Computed values

| crystal | space group | case | theory | remark | result | lab value |
|---|---|---|---|---|---|---|
| NaCNS | Pnma, orthorhombic | - | LDA | - | calculated widest gap near the Fermi level 4.082 eV; calculated gap between filled and empty levels 4.082 eV | - |
| CsFeGaF6 | P312, trigonal | - | HSE06 | doubtful | calculated widest gap near the Fermi level 3.624 eV | - |
| copper(II) tantalate | P-1, triclinic | Hf atom occupying a Ta lattice site (Hf_Ta), on 1 of 8 sublattice sites | HSE06 | not the ground state; doubtful | calculated widest gap near the Fermi level 2.082 eV | undoped CuTa2O6 (phase not stated): band gap 2.4 eV |
| Pb7SSe2Te4 | P1 | - | HSE06 | - | calculated widest gap near the Fermi level 0.739 eV; calculated gap between filled and empty levels 0.739 eV | - |
| Cd5HgSSe5 | R3, rhombohedral | Al atom occupying a Cd lattice site (Al_Cd) (site 2 of 3), on 1 of 10 sublattice sites | HLE17 | - | calculated widest gap near the Fermi level 1.139 eV; calculated gap between filled and empty levels 0.000 eV | - |
| Cs3Li3As2 | R-3m, rhombohedral | - | r²SCAN50 | - | calculated widest gap near the Fermi level 4.016 eV; calculated gap between filled and empty levels 4.016 eV | - |
| In3Al2NP4 | Cm, monoclinic | neutral Al vacancy (V_Al) (next to 1 N), supercell of 30 atoms | r2SCAN | - | calculated widest gap near the Fermi level 0.682 eV; calculated gap between filled and empty levels 0.000 eV | - |
| RbLi2YCl6 | R-3, rhombohedral | neutral Y interstitial (Y_i), supercell of 40 atoms | DD-r²SCANH | - | calculated widest gap near the Fermi level 5.419 eV; calculated gap between filled and empty levels 2.864 eV; net spin moment of the cell 1 μB; largest spin moment on one atom 0.402 μB | - |
| bismuth sodium titanate | P4mm, tetragonal | - | DD-RSH-CAM | - | calculated widest gap near the Fermi level 4.901 eV; calculated gap between filled and empty levels 4.901 eV | NaBiTi2O6 (alloy, R3c): band gap 3.26 eV (diffuse reflectance) |
| KInW2O8 | P-3m1 | - | MS-PBEl | - | calculated widest gap near the Fermi level 5.048 eV; calculated gap between filled and empty levels 5.048 eV | - |
| hexagonal magnesium boron nitride | - | - | HSE06 | - | calculated widest gap near the Fermi level 2.591 eV; calculated gap between filled and empty levels 2.591 eV | - |
| Mg2Cd3S2Se3 | Cm, monoclinic | - | DD-RSH-CAM | - | calculated widest gap near the Fermi level 2.596 eV; calculated gap between filled and empty levels 2.596 eV | - |
| SnGe6 | P-1, triclinic | Si atom occupying a Sn lattice site (Si_Sn), on 1 of 4 sublattice sites | HSE06 | - | calculated widest gap near the Fermi level 0.502 eV; calculated gap between filled and empty levels 0.502 eV | - |
| Mg2InSbO6 | R3, rhombohedral | - | DD-PBE0 | - | calculated widest gap near the Fermi level 5.067 eV; calculated gap between filled and empty levels 5.067 eV | - |
| Zr2N2O | I4/mmm | neutral N vacancy, 25-atom cell | optPBE-vdW | - | calculated widest gap near the Fermi level 1.179 eV; calculated gap between filled and empty levels 0.000 eV | - |
| CsRbH2 | Cmmm, orthorhombic | ε_biaxial = +1.2%, strain plane (110) | LAK | - | calculated widest gap near the Fermi level 3.241 eV; calculated gap between filled and empty levels 3.241 eV | - |
| MgSc2HfO6 | R3, rhombohedral | - | mBJ | - | calculated widest gap near the Fermi level 5.815 eV; calculated gap between filled and empty levels 5.815 eV | - |
| Pb5SnSe3Te3 | Cm, monoclinic | neutral Se vacancy (V_Se) (site 1 of 3), supercell of 36 atoms | HSE06 | - | calculated widest gap near the Fermi level 0.487 eV; calculated gap between filled and empty levels 0.487 eV | - |
| stannite Cu2CdSiTe4 | - | - | DD-RSH-CAM | - | calculated widest gap near the Fermi level 1.401 eV; calculated gap between filled and empty levels 1.401 eV | - |
| Pb5S2Se2Te | Cm | Sn substituting for Pb (next to 3 S and 3 Se), 1 in 15 | optPBE-vdW | doubtful: the cells may differ in a second way, such as a distortion that only some of them made, so their differences needn't come from the stated change | calculated widest gap near the Fermi level 0.535 eV; calculated gap between filled and empty levels 0.535 eV | - |
| InGa5Al2N8 | P3m1, trigonal | neutral Cu interstitial (Cu_i), supercell of 48 atoms | HSE06 | doubtful | calculated widest gap near the Fermi level 1.063 eV; net spin moment of the cell 0.500 μB; largest spin moment on one atom 0.061 μB | - |
| yttrium oxyorthogermanate | C2/c, monoclinic | - | DD-r²SCANH | - | calculated widest gap near the Fermi level 7.277 eV; calculated gap between filled and empty levels 7.277 eV | - |
| Cs2LiSb | Cmcm, orthorhombic | - | r²SCAN+rVV10 | - | calculated widest gap near the Fermi level 1.296 eV; calculated gap between filled and empty levels 1.296 eV | - |
| KGeH3 | Pm | Sn substituting for Ge, 1 in 6 | HSE06 | - | calculated widest gap near the Fermi level 3.451 eV; calculated gap between filled and empty levels 3.451 eV | - |